Calculated properties

HSE03 gives AgCrP2S6 (P2/c) (remark: not the ground state) a magnetic moment of 0.30 μB/atom.

r2SCAN+D3(BJ) predicts that AgH4WNS4 (I-4) has an onset of strong absorption (10 per μm) of 2.172 eV, a reflectance at 589 nm of 30.29 %, a refractive index at 589 nm of 3.433, an extinction coefficient at 589 nm of 0.212, a refractive index at 193 nm of 1.820 and an extinction coefficient at 193 nm of 1.133.

LDA predicts that V3Se2Te4 (P3m1) (no spin) has a density of states within about 0.2 eV of the Fermi level of 1.214 states/eV per atom.

HSE06 predicts that the potassium calcium chloride K2CaCl4 (I4/mmm) (on the lattice of K2CaBr4) has a calculated smallest direct gap of 5.740 eV.

Experimentally, Ga2PAs (alloy, F-43m) has a band gap of 2.0 eV (300 K). HSE06 gives Ga2PAs (R-3m) a calculated band gap of 1.11 eV.

PET-OMAD-S (machine-learned potential) gives Ti2Nb2CN (P3m1) a bulk modulus of 169 GPa.

r2SCAN predicts that the barium lead cobalt germanide BaPbCoGe2 (I4mm) (on the lattice of BaPbRhGe2) has a mean distance to the nearest neighbour of 2.718 Å and a mean distance from the Co site to its 5 nearest neighbours of 2.522 Å.

PET-OMat-S (machine-learned potential) predicts that Mn2CuCd intermetallic (F-43m) has a formation energy of 0.32 eV/atom.

PBEsol gives SnGe2Si3N8 (Pm) a calculated smallest direct gap of 2.515 eV.

r2SCAN predicts that the cobalt selenide CoSe2 (C2/m) (at 6 GPa) has a density of states within about 0.2 eV of the Fermi level of 0.272 states/eV per atom.

HSE06 predicts that PbCd2SeTe2 (P3m1) (remark: doubtful) has an electron effective mass of 0.23 m_e.

mBEEF predicts that GeP2O6F2 (P-3) (on the lattice of TiP2O6F2) has a calculated smallest direct gap of 5.400 eV.

r2SCAN predicts that ordered SnAs0.75P0.25 (Pm-3m) (remark: doubtful) has a density of states within about 0.2 eV of the Fermi level of 0.265 states/eV per atom.

PBEsol gives TaMo6 (Fmmm) a volume of 15.6 Å³/atom.

PET-MAD-S 1.6 (machine-learned potential) predicts that rutile TaO2 (P42/mnm) (-3.6% biaxial strain in the (110) plane) has an energy relative to the unstrained cell of 67.74 meV/atom and a mean in-plane stress, positive in tension of -29.28 GPa.

HSE06 predicts that MgCd2SSe2 (Imm2) has a calculated band gap of 2.16 eV.

Experimentally, unstrained Au5Sn (R32) has a volume of 17.88 Å³/atom (diffraction). r2SCAN predicts that Au5Sn intermetallic (R32) (-3% biaxial strain in the (0001) plane) has a volume of 18.0 Å³/atom.

r2SCAN predicts that Cu6Sn intermetallic (R-3m) has a density of 9.144 g/cm³, a mean distance to the nearest neighbour of 2.458 Å, a lattice constant a of 4.159 Å, a lattice constant c of 18.18 Å and a mean distance from the Sn site to its 14 nearest neighbours of 2.779 Å.

HSE06 predicts that RbAlAsH (P63mc) has a lattice constant a of 4.096 Å, a lattice constant c of 12.84 Å, a density of 3.354 g/cm³ and a mean distance to the nearest neighbour of 2.136 Å.

EAM (force field) gives TaTiPtAl3 intermetallic (P-3m1) (P-3m1 order with 62% unlike pairs) (remark: doubtful: it relaxed to a cell whose proportions differ from the given one's by over 8%) a transverse speed of sound in a polycrystal of 1.699 km/s and an elastic Debye temperature of 224.0 K.

PET-OMat-S (machine-learned potential) gives MoPd7Pt (Imm2) a volume of 15.2 Å³/atom.

PBEsol gives the indium telluride In3Te4 (C2/m) a density of states within about 0.2 eV of the Fermi level of 0.295 states/eV per atom.

Experiment gives unstrained SnTe (phase not stated) a band gap of 0.3 eV (4 K, approximate). r2SCAN-L predicts that the tin telluride SnTe (Pnma) (+1.6% biaxial strain in the (100) plane) has a calculated band gap of 0.65 eV.

LDA gives C8H6I2N2 (Pca21) a hole mass (harmonic mean over directions) of 2.168 m_e.

PBEsol gives Ce2O3 (P-3m1) a magnetic moment of 0.40 μB/atom.

r2SCAN gives CrRhPd6 intermetallic (P4/mmm) (remark: not the ground state; doubtful) a density of states within about 0.2 eV of the Fermi level of 1.159 states/eV per atom, a spin polarisation near the Fermi level of 56.90 %, a shear modulus (Hill average) of 68.25 GPa, a Young's modulus (Hill average) of 181.8 GPa, an elastic constant C11 of 298.7 GPa and an elastic constant C12 of 94.23 GPa.

r2SCAN+D3(BJ) gives the hafnium platinum selenide HfPtSe4 (C2/m) a formation energy of -0.91 eV/atom.

HSE06@PBE predicts that a sheet of ordered SnS0.5Se0.5 has an electron affinity of 3.05 eV.

HSE06 gives the barium lanthanum niobium oxide BaLa2Nb2O9 (I4/mmm) a calculated band gap of 2.93 eV.

GLLB-SC gives CdSiCl6 (R-3) a calculated band gap of 4.29 eV.

r2SCAN predicts that CoSn4 (P4/nbm) (+1% biaxial strain in the (001) plane) (remark: doubtful) has a volume of 23.4 Å³/atom.

PET-OMat-S (machine-learned potential) predicts that Pb4CdSe3Te2 (R-3m) has a formation energy of -0.47 eV/atom.